orthorhombic Al$_4$TaTi (Imma) | GGA-PBEsol | atomic volume: 15.7 A^3/atom
trigonal Al$_2$NP (P3m1) | rev-vdW-DF2 | D(E) averaged from about 0.4 eV below to about 0.4 eV above E$_F$: 0.189 states/eV per atom
hexagonal-diamond Ge, -1.2% isotropic strain within the (0001) plane | GFN1-xTB (tight binding) | atomic volume: 23.9 A^3/atom [lab value: unstrained Ge (Fd-3m): volume = 22.63 Å³/atom (298 K, diffraction)]
tetragonal ZnCd$_2$Te$_3$ (I$\bar{4}$m2), uniaxial strain ∥ [001]: -3% | DFT-LDA | calculated E$_{gap}$: 0.84 eV